formula  space group  method  result  expt.
Ca2V2O7  P-1  r²SCAN  calculated minimum direct band gap 3.27 eV  band gap 2.67 eV (powder, UV-visible absorption edge)
YSc3O6  Ia-3  HSEsol  calculated minimum direct band gap 5.46 eV; volumetric mass density 4.32 g/cm3; signed distance to the hull of all other phases (positive above) 34 meV per atom  -